Computed values

HfZrMoN3 (P63mc), carbon dopant on a nitrogen site (C(N)) (next to 3 Hf and 3 Mo), substituted fraction x = 1/24 by SOGGA (remark: doubtful: it includes the strain energy of another functional's geometry) -> substitution energy 0.90 eV
Ru7B3 (P63mc), phosphorus dopant on a boron site (P(B)), dopant: P, 16.7% by r2SCAN -> cell length a 7.559 Å, cell length c 4.748 Å, average distance from the dopant site to its 6 nearest neighbors 2.272 Å, lattice volume change on a per-atom basis 3.060 %
In2AsBi (P-4m2), neutral indium vacancy (V(In)), 32-atom simulation cell, with respect to the elemental phases by BEEF-vdW (remark: doubtful: it includes the strain energy of another functional's geometry) -> E_form 0.81 eV
GdNi4As2 (P42/mnm) by HSE06 -> magnetic moment 1.25 μB/atom
CsRbZn2P2 (P-3m1) by PBEsol -> minimum optical phonon frequency ω_min at the Γ point (imaginary modes negative) 47.36 cm⁻¹
FeCo5Pd (R3m), (11-20) surface, 3.8 Å film by r2SCAN -> D(E) averaged from about 0.2 eV below to about 0.2 eV above E_F 0.897 states/eV per atom, spin polarization near E_F -67.04 %, largest single-site spin moment (m_max) 3.084 μB
(1 1 0) Cs3IrH6 surface (Fm-3m), thickness t = 6.3 Å by r2SCAN -> specific surface energy 0.27 J m⁻²
RhPtGe (F-43m) by r2SCAN -> cell length a 5.754 Å, ρ_calc 12.93 g/cm^3, mean nearest-neighbour (NN) spacing 2.491 Å, mean separation ⟨d⟩ between platinum and its 4 closest neighbors 2.491 Å
(1 0 0) Li2MnTeO6 surface (C2), thickness t = 7.1 Å by HSE06 -> magnetic moment 0.30 μB/atom
La6InPb2 (P-62m) by r2SCAN -> average volume per atom 34.5 Å^3/atom
β-TeI, atomically thin sheet, 2-layer stack by HISS -> theoretical smallest valence-to-conduction band gap at the same k-point 1.880 eV [observed: bulk TeI (P-1): band gap 1.1 eV (300 K, thermal activation)]
CoPt3Cu2 (Pmm2) by r2SCAN -> cell length a 2.696 Å, lattice parameter b 3.760 Å, cell length c 8.064 Å
1T-NbS2 by TM -> D(E) averaged from about 0.4 eV below to about 0.4 eV above E_F 0.529 states/eV per atom
Hg7Se3Te4 (Cm), lithium dopant on a mercury site (Li(Hg)) (site 6 of 7), substituted fraction x = 1/21 by r2SCAN+SOC (remark: doubtful: it includes the strain energy of another functional's geometry) -> substitution energy -1.32 eV
(1 0 0) TiSiC2 surface (P-4m2), thickness t = 11.1 Å by HSE06 -> ionization potential (IP) 4.80 eV
Zr4Ag (I4/mmm), neutral zirconium-on-silver antisite (Zr(Ag)), 25-atom host supercell, Zr-rich regime by r2SCAN+SOC -> E_form 1.25 eV
ZrVCo4 (F-43m) by r2SCAN -> D(E) averaged from about 0.4 eV below to about 0.4 eV above E_F 1.023 states/eV per atom, spin polarization near E_F -23.05 %, largest single-site spin moment (m_max) 1.720 μB
(0 0 1) Rb4KI5 surface (I4/mmm), thickness t = 18.1 Å by r2SCAN -> theoretical smallest valence-to-conduction band gap at the same k-point 4.537 eV
Ca3Mg2AgTl6Al3 (F222) by PBEsol -> D(E) averaged from about 0.4 eV below to about 0.4 eV above E_F 0.311 states/eV per atom
(1 1 0) L21 TiFe2Ga surface, thickness t = 8.1 Å by PET-OMat-S (machine-learned potential) -> specific surface energy 2.16 J m⁻²
MoN (P3m1), indium dopant on a molybdenum site (In(Mo)), substituted fraction x = 1/18 by r2SCAN-L -> D(E) averaged from about 0.4 eV below to about 0.4 eV above E_F 0.567 states/eV per atom
Ti2Ge (P4/nmm) by HSE06 -> D(E) averaged from about 0.4 eV below to about 0.4 eV above E_F 0.658 states/eV per atom
TaRh3 (P63/mmc) by PET-OMat-S (machine-learned potential) -> E_f -0.59 eV/atom
MgCd5Te6 (P-4m2), Se substituting for Te (site 1 of 3), 1 in 12 by HSE06 -> substitution energy -0.25 eV
FePt4PdP (P4/mmm), neutral Pt-on-Pd antisite, 28-atom cell, from the pure elements by r2SCAN (remark: not the ground state) -> E_form -0.02 eV
(0 1 0) InAlPSb surface (Cc), thickness t = 12.7 Å by HSE06 -> ionization potential (IP) 5.39 eV
Hf4Pt3Au (Pm), nickel dopant on a gold site (Ni(Au)), substituted fraction x = 1/4 by HSE06 -> D(E) averaged from about 0.4 eV below to about 0.4 eV above E_F 0.490 states/eV per atom
Zr4PtGa3 (Pmm2), neutral gallium self-interstitial (Ga(i)), 32-atom simulation cell, with respect to the elemental phases by HSE06 (remark: doubtful: it includes the strain energy of another functional's geometry) -> E_form 1.42 eV
ZnMnAsO (P4/nmm), neutral arsenic vacancy (V(As)), supercell size: 32 atoms by r2SCAN -> mean radial shift ⟨Δr⟩ of the defect's first neighbours (negative if inward) 0.425 Å, greatest distance moved by any host atom 0.464 Å
Mg3Sc9O2 (P-3m1), copper dopant on a magnesium site (Cu(Mg)) (site 2 of 2), substituted fraction x = 1/6 by PBEsol -> D(E) averaged from about 0.4 eV below to about 0.4 eV above E_F 0.954 states/eV per atom
Nb6Zn2Mg3In (I4mm) by PBEsol -> E_f 0.08 eV/atom
Y2P2TeSe (P-1) by AM05 (remark: doubtful: it includes the strain energy of another functional's geometry) -> mixing enthalpy with respect to P21/m YPSe and P21/m YPTe 32.22 meV/atom